DFT results

RuPI (space group P-6m2)
functional: r²SCAN+rVV10
mean density of states in a window of roughly ±0.2 eV centred on EF: 1.115 states/eV per atom

SnReS2Se2 (space group P3m1)
functional: r²SCAN+rVV10
density of states at the Fermi level: 0.395 states/eV per atom

ordered GaP0.4As0.4Sb0.2 (space group I-4m2)
functional: r²SCAN+rVV10
effective mass of electrons: 0.09 m0

CaCdZn10 (space group P6/mmm)
functional: r2SCAN
remark: doubtful
mean density of states in a window of roughly ±0.4 eV centred on EF: 0.324 states/eV per atom

α-Zr (space group P63/mmc)
functional: r2SCAN
atomic volume: 23.5 Å3/atom
experiment: volume 23.28 Å³/atom (diffraction)

cadmium metaarsenate (space group P-31m)
functional: r2SCAN
elastic modulus C33: 176.7 GPa
elastic modulus C44: 46.40 GPa
ν (Hill average): 0.301
polycrystalline P-wave velocity: 6.464 km/s
shear sound speed (polycrystalline): 3.449 km/s
Debye characteristic temperature from elastic data: 513.7 K

MgZn2Te3 (space group Imm2), (001) biaxial strain, ε = +3%
functional: PBEsol
atomic volume: 30.3 Å3/atom

In2AlP2Sb (space group I4mm)
functional: PET-OMat-S (machine-learned potential)
modulus of rigidity (Hill average): 27.65 GPa
Hill Young's modulus EH: 71.26 GPa
elastic modulus C11: 112.5 GPa
elastic modulus C12: 40.82 GPa
elastic modulus C13: 31.00 GPa
elastic modulus C33: 82.58 GPa

CsLaTi2S6 (space group P-6m2)
functional: PBEsol
atomic volume: 21.1 Å3/atom

ordered PtSe0.5Te1.5 (space group C2/m)
functional: WC
mean density of states in a window of roughly ±0.4 eV centred on EF: 0.344 states/eV per atom

Sc2AlN3 (space group I-4m2)
functional: PBE
density ρ: 3.319 g/cm³
avg. NN distance rNN: 2.028 Å
lattice parameter along the a axis: 3.339 Å
c: 14.26 Å
average of the 4 shortest interatomic distances from the Sc site: 2.099 Å

příbramite (copper antimony diselenide) (space group Pnma), (010) biaxial strain, ε = -1%
functional: PBE
atomic volume: 24.2 Å3/atom

CoAg2Cu (space group Pmm2), under 3 GPa pressure
functional: WC
mean density of states in a window of roughly ±0.2 eV centred on EF: 0.923 states/eV per atom
near-EF spin polarization: -66.47 %
maximum site-projected spin moment: 1.627 Bohr magnetons

AgFeOTe (space group R3m)
functional: PBE
remark: not the ground state
mean density of states in a window of roughly ±0.2 eV centred on EF: 0.728 states/eV per atom
average Fermi velocity: 3.518 10⁵ m/s
near-EF spin polarization: -34.03 %
maximum site-projected spin moment: 3.453 Bohr magnetons

Be5Fe2Al4 (space group C2/m)
functional: rSCAN
mean density of states in a window of roughly ±0.4 eV centred on EF: 0.335 states/eV per atom

HfRuTi2O8 (space group P422)
functional: BLYP
remark: doubtful: it includes the strain energy of another functional's geometry
formation energy: -2.58 eV per atom

SnSe, sheet
functional: PBEsol
avg. NN distance rNN: 2.691 Å
out-of-plane distance between the outermost atoms: 2.698 Å
lattice parameter along the a axis: 4.237 Å
unit-cell parameter b: 4.238 Å
average of the 3 shortest interatomic distances from the Sn site: 2.881 Å

ordered CdS0.5Se0.5 (space group R3m)
functional: SCAN
atomic volume: 26.9 Å3/atom

lead metastannate (space group P4mm)
functional: LDA
atomic volume: 13.3 Å3/atom
experiment: PbSnO3 (Fd-3m): volume 15.39 Å³/atom (diffraction)

ZrSi5C6 (space group P3m1)
functional: SevenNet-0 (machine-learned potential)
lowest optical-branch frequency at the BZ center (negative for an imaginary mode): 63.51 cm⁻¹

VNb3N4 (space group R-3m), under 15 GPa pressure
functional: PBEsol
mean density of states in a window of roughly ±0.2 eV centred on EF: 0.547 states/eV per atom

tin(II) oxide (space group Pmn2_1), under uniaxial strain of +0.5% in the [001] direction
functional: PBEsol+D3(BJ)
remark: doubtful: it relaxed to a cell whose proportions differ from the given one's by over 8%
calculated minimum direct band gap: 1.463 eV
experiment: unstrained SnO (P4/nmm): smallest direct gap 2.5 eV

ordered Ge0.5Si0.5C (space group R3m)
functional: GW (G₀W₀@PBE)
calculated bandgap energy: 2.15 eV

Nb4InC3 (space group P6_3/mmc), under uniaxial strain of +1.6% in the [0001] direction
functional: PBEsol
mean density of states in a window of roughly ±0.4 eV centred on EF: 0.269 states/eV per atom
E_strained − E_unstrained: 3.292 meV per atom
σ (uniaxial, tension positive): 4.871 GPa

ordered In0.25Ga0.375Al0.375N (space group Pm)
functional: PBE
shortest In nearest-neighbour distance: 2.085 Å
largest In–ligand distance in the first coordination shell: 2.207 Å

Na2PtH6 (space group Fm-3m), (001) biaxial strain, ε = +1%
functional: PBEsol
lowest optical-branch frequency at the BZ center (negative for an imaginary mode): 135.9 cm⁻¹
direction-averaged optical dielectric constant: 3.397
isotropically averaged refractive index n(λ → ∞): 1.843
extraordinary minus ordinary refractive index: 0.001

inverse Heusler Fe2NiSi
functional: PBE
calculated bandgap energy: 0.00 eV

SnZr2CGe2 (space group I-4m2), (001) biaxial strain, ε = -4.5%
functional: r2SCAN
strain perpendicular to the (001) plane: 6.959 %

LaNi2Ge2 (space group I4/mmm)
functional: PBE
mean density of states in a window of roughly ±0.2 eV centred on EF: 0.786 states/eV per atom

Al2AsSb (space group P3m1)
functional: PBE+D3(BJ)
calculated minimum direct band gap: 0.545 eV

ZrSn2SiO8 (space group P3m1)
functional: r2SCAN
calculated minimum direct band gap: 3.600 eV

InBPAs (space group Pmm2)
functional: r2SCAN
lowest optical-branch frequency at the BZ center (negative for an imaginary mode): 92.27 cm⁻¹